Crystal  Space group  System  Theory  Result  experimental value
beta-SbO2  C2/c  -  r2SCAN  bulk modulus 103 GPa  bulk modulus 105 GPa (powder, 296 K, synchrotron XRD in a diamond anvil cell)
fluoborite (Mg3(BO3)F3)  -  -  r2SCAN  magnetic moment 0.0 μB per atom  -
Y3RuO6  R-3  -  derived from the RPA on the spins' coupling (on r²SCAN+U's orbitals)  lead of the best antiparallel order over parallel spins by the RPA 0.4 meV per magnetic atom  -
NaWO3  Pm-3m  -  the RPA on the volume (on PBEsol's orbitals)  volume by the RPA 11.69 Å³ per atom  volume 11.41 Å³/atom (diffraction)
NiAs-type CuSn  -  -  r2SCAN  density 8.14 g/cm³; energy above competing phases 11 meV/atom; cohesive energy 3.57 eV/atom; states at Fermi level 0.31 per eV per atom  -
BaNiSn3  I4mm  -  r2SCAN  volume 26 Å³ per atom  -
Sr2BiIrO6  C2/m  -  PBEsol+DMFT at 600 K, paramagnetic  instantaneous local moment by DMFT 1.867 μB; lasting local moment by DMFT 1.39 μB; paramagnet's gap by DMFT 0.0 eV  -
Fe3Ge  Pm-3m  (211) surface  r2SCAN  surface energy 2.0 J/m²  -
olivine Cd2GeO4  -  -  r²SCAN+rVV10  bulk modulus 121 GPa  -
SiTe  Cmc21  -  a photovoltaic cell's simulation (drift-diffusion, with HSE06's gap and AMSET on r²SCAN's bands)  cell efficiency under the laser at 638 nm 20.36 %; fill factor under the laser at 638 nm 75 %; short-circuit current per watt under the laser at 638 nm 505 mA/W; open-circuit voltage under the laser at 638 nm 0.54 V  -
Ta4N5  I4/m  -  r2SCAN  magnetic moment 0.0 μB per atom  -
Sm3Co2Ge4  C2/m  -  r2SCAN  shear modulus 56 GPa; Young's modulus 139 GPa  -
Li4SrAs2  R-3m  -  HSE06  computed least direct gap 2.15 eV  -
As  I213  -  r²SCAN+rVV10  volume 23 Å³ per atom  As (R-3m): volume 21.52 Å³/atom (299 K, diffraction)
LiFe2Rh3O8  R3m  (11-20) surface  r²SCAN+U  surface energy 1.6 J/m²  -
Co2GeP  Pmn21  (011) surface, no spin  r2SCAN  surface energy 1.9 J/m²  -